orthorhombic ordered Mg0.5Zn0.5O (Pmn21), +0.8% biaxial strain in the (001) plane
functional: HSE06 hybrid DFT
calculated Eg^dir: 3.496 eV
measured: Mg0.5Zn0.5O (alloy, P63mc): band gap = 4.5 eV (film)

monoclinic InB3N4 (Cm)
functional: GGA-PBEsol
calculated Eg^dir: 0.662 eV

trigonal Al2Mg2Te4Se (P-3m1), +0.5% uniaxial strain along [1-100]
functional: HSE06+D3
calculated Eg^dir: 1.705 eV

tetragonal bismuth oxyselenide (Bi2O2Se) (I4/mmm), +3% biaxial strain in the (110) plane
functional: GGA-PBEsol
calculated Eg^dir: 1.124 eV

orthorhombic cesium cyanide (CsCN) (Pmmn)
functional: HSE06 hybrid DFT
calculated Eg^dir: 6.800 eV

rhombohedral ordered PbMgS1.5Se0.5 (R-3m)
functional: DD-RSH-CAM+SOC
calculated Eg^dir: 1.333 eV

rhombohedral Ga2InBP4 (R3m), +1% biaxial strain in the (0001) plane
functional: vdW-DF-cx
remark: doubtful: the gap is so narrow that the bands may be crossed or inverted
calculated Eg^dir: 0.136 eV

trigonal ordered MgSe0.5Te0.5 (P3m1), +2.25% shear strain between [0001] and [1-100]
functional: PBE0
calculated Eg^dir: 3.275 eV

tetragonal lithium oxide (Li2O) (P42/mnm), +2% biaxial strain in the (001) plane
functional: WC
calculated Eg^dir: 3.169 eV

orthorhombic B3As2Sb (Imm2), +2.4% biaxial strain in the (010) plane, other dimensions held
functional: HSE06 hybrid DFT
calculated Eg^dir: 2.043 eV

rhombohedral Sr2BN2H (R-3m), on the lattice of Ba2BN2H
functional: M06-SX
calculated Eg^dir: 3.859 eV

orthorhombic strontium peroxide (SrO2) (Immm)
functional: HSE06 hybrid DFT
calculated Eg^dir: 4.387 eV

trigonal InGa2As3 (P3m1)
functional: r2SCAN meta-GGA
calculated Eg^dir: 0.290 eV

rhombohedral magnesium telluride (MgTe) (R-3m), -0.5% biaxial strain in the (0001) plane
functional: DD-r2SCANH
calculated Eg^dir: 3.685 eV
measured: unstrained MgTe (F-43m): band gap = 3.6 eV

WO2Cl2 (Pmc21), -3% biaxial strain in the (100) plane, other dimensions held
functional: mTASK
calculated Eg^dir: 2.488 eV
measured: unstrained WO2Cl2 (Cc): band gap = 2.8 eV (UV-vis diffuse reflectance)

trigonal TaCsTeO6 (P312)
functional: DD-PBE0
calculated Eg^dir: 5.285 eV

rhombohedral TlNaI2 (R3m)
functional: WC
calculated Eg^dir: 2.503 eV

triclinic Hg5CdS2Se4 (P1), -1% biaxial strain in the (001) plane
functional: HSE06 hybrid DFT
calculated Eg^dir: 0.253 eV

trigonal TlRbS (P3m1)
functional: DFT-LDA
calculated Eg^dir: 1.510 eV

SrCuH3 (Cmc21), at 5 GPa
functional: GGA-PBEsol
calculated Eg^dir: 1.099 eV

monoclinic copper aluminum ditelluride (CuAlTe2) (Pm), at 0.5 GPa
functional: DD-PBE0
calculated Eg^dir: 1.457 eV
measured: CuAlTe2 (I-42d) at ambient pressure: band gap = 2.06 eV (approximate)

hexagonal cesium auride (CsAu) (P-6m2)
functional: mBJ
calculated Eg^dir: 2.616 eV

orthorhombic lanthanum tantalate (LaTaO4) (Cmc21), +3% biaxial strain in the (100) plane, other dimensions held
functional: r2SCAN+SOC
calculated Eg^dir: 4.175 eV

AgZnGaS3 (Cm)
functional: GW (G0W0 from HSE06)
calculated Eg^dir: 2.359 eV

trigonal ZnHg2Mg3Se6 (P3m1)
functional: r2SCAN meta-GGA
calculated Eg^dir: 0.571 eV

rhombohedral potassium niobate (R3m), +4.5% shear strain between [11-20] and [1-100]
functional: r2SCAN meta-GGA
calculated Eg^dir: 3.399 eV

B3 aluminum arsenide, -1.5% uniaxial strain along [110]
functional: HSE06 hybrid DFT
calculated Eg^dir: 2.847 eV
measured: unstrained AlAs (zincblende, F-43m): smallest direct gap = 3.14 eV (300 K, transmission)

Sc3In2GaN6 (P3m1)
functional: LC-ωPBE
calculated Eg^dir: 7.299 eV

monoclinic SnZnAl2N4 (Pm)
functional: HSE06 hybrid DFT
calculated Eg^dir: 2.099 eV

GaAl2Sb3 (P3m1), at 8 GPa
functional: r2SCAN meta-GGA
calculated Eg^dir: 1.332 eV

orthorhombic ScInO3 (Imma)
functional: WC
calculated Eg^dir: 1.407 eV

monoclinic Pb2SrO2I2 (C2/m), +3% biaxial strain in the (001) plane
functional: GLLB-SC
calculated Eg^dir: 4.423 eV